Computed values

formula; symmetry; case; method; remark; calculated VBM–CBM gap [eV]; experiment
LiCaSn; No. 187; (112̄0)-oriented surface, 7.3 Å thick film; HSE06; -; 0.00; -
V2CrMn; Fm-3m; (110) surface, 8.1 Å film; vdW-DF2; -; 0.00; -
Ba2HgSb2; Cmc21; -; HSEsol; -; 0.49; -
SrZn2AlSi; I4mm; (100) surface, 10.6 Å film; HSE12s; -; 0.00; -
ordered PdIn₀.₅Al₀.₅; -; (110) thin film, ~9 Å thick, outermost Al replaced by Zn; HSE06; -; 0.00; -
Ti5Sb; Cmmm; (010) surface, 19.5 Å film; HSE06; -; 0.00; -
Ba₂CuO₂IBr; No. 107; -; LDA; -; 0.00; -
K₃BiO₄; No. 2; (100)-oriented surface, 12.1 Å thick film; LDA; -; 1.23; -
PtAg₃; -; (112̄0) thin film, t_film ≈ 8 Å, surface ∥ parent {110}_cubic, outermost Ag → Au; HSEsol; -; 0.00; -
ZrOs₃B₂; No. 191; -; HSE06; -; 0.00; -
Co₃Pt₃Ni; No. 160; (112̄0)-oriented surface, 4.0 Å thick film; PBEsol+DMFT; -; 0.00; -
Pd₄Sn; No. 43; -; HISS; -; 0.00; -
PtCuZn₃; No. 15; (001)-oriented surface, 6.5 Å thick film; HSE06; -; 0.00; -
Rh₄NiIn₅; No. 123; (101)-oriented surface, 9.2 Å thick film; r²SCAN+rVV10; -; 0.00; -
Ti₄PtZn; -; (101) thin film, ~9 Å thick, outermost Ti replaced by Hf; HSE06; -; 0.00; -
ordered Al₀.₄Ga₀.₆P; No. 44; -; DD-r²SCANH; -; 2.46; -
Zr₃MoAl₂N₂; No. 156; (112̄0)-oriented surface, 4.8 Å thick film; HSE06; -; 0.00; -
TlO3Cl; R3m; -; PBEsol; -; 4.37; -
LiBa₂AlS₄; No. 11; -; vdW-DF3-opt2; -; 2.20; -
gallium(II) selenide (GaSe); No. 38; -; HSE06+D3(BJ); -; 1.86; GaSe (phase not stated): band gap 2.09 eV (298 K)
tetragonal gadolinium niobate; -; (101)-oriented surface, 4.7 Å thick film; r²SCAN+SOC; doubtful: the cells may differ in a second way, such as a distortion that only some of them made, so their differences needn't come from the stated change; 3.71; bulk GdNbO4 (monoclinic fergusonite, C2/c): band gap 4.93 eV (powder, UV-vis diffuse reflectance)
Pb4CdTe2S3; Immm; -; HSE06; -; 0.79; -
AlGaTe₅; No. 1; -; r²SCAN0; -; 1.86; -
Sc₄Au₃Sn; No. 166; -; HSE06; -; 0.00; -
MgLa₂P₂; -; (100) thin film, thickness: approx. 12 Å, indexing: ordered cell; HSE12s; -; 0.00; -
Hf4Se; I-42d; (100) surface, 16.5 Å film; HSEsol; -; 0.00; -
PdSnSe₄; No. 12; two-dimensional (2D) nanosheet, 4-layer slab; HSE06+D3; -; 0.76; -
La₃IrNi₂Zn₃; No. 189; (101̄0)-oriented surface, 18.5 Å thick film; HSE06; -; 0.00; -
Y₃Co₂Zn; No. 123; -; PBEsol; -; 0.00; -
Ti2MoCu; Fm-3m; (110) surface, 8.7 Å film; HSE06; -; 0.00; -
Heusler ScCu₂Ga; No. 225; (110)-oriented surface, 8.6 Å thick film; PBEsol; -; 0.00; -
Lu₂Ni₂In; -; (100) thin film, ~7 Å thick, outermost Lu replaced by Y; PBEsol; -; 0.00; -